DFT results

| Compound | Space group | Case | Theory | Remark | Result | measured |
|---|---|---|---|---|---|---|
| disilicon carbide | Pm | - | WC | doubtful | D(E) averaged from about 0.4 eV below to about 0.4 eV above E_F 0.181 states/eV per atom | - |
| HfTiSe2Te2 | P3m1 | neutral Ti antisite on the Hf site, 24-atom cell | r²SCAN+D3(BJ) | doubtful | D(E) averaged from about 0.4 eV below to about 0.4 eV above E_F 0.255 states/eV per atom | - |
| Ge3Sn | P3m1 | substitutional Ga on the Sn site, 11.1% Ga | DFT (PBE) | - | D(E) averaged from about 0.4 eV below to about 0.4 eV above E_F 0.120 states/eV per atom | - |
| HfWCN | P3m1 | - | PW91 | - | D(E) averaged from about 0.4 eV below to about 0.4 eV above E_F 0.373 states/eV per atom | - |
| AgSe | F-43m | substitutional Li on the Ag site, 1 in 16 | DFT (PBE) | - | D(E) averaged from about 0.4 eV below to about 0.4 eV above E_F 0.852 states/eV per atom | - |
| GaBi | P4/nmm | - | DFT (PBE) | - | D(E) averaged from about 0.4 eV below to about 0.4 eV above E_F 0.363 states/eV per atom | - |
| ZrNb2N3 | Amm2 | - | SCAN | - | D(E) averaged from about 0.4 eV below to about 0.4 eV above E_F 0.377 states/eV per atom | - |
| D03 triiron silicide | - | - | AM05 | - | D(E) averaged from about 0.4 eV below to about 0.4 eV above E_F 0.855 states/eV per atom; DOS spin polarization near E_F 24.64 %; highest spin moment of any atom 2.423 Bohr magnetons | ordered moment = 1.35 μB (DO3 ordered, for Fe, polarized neutron diffraction) |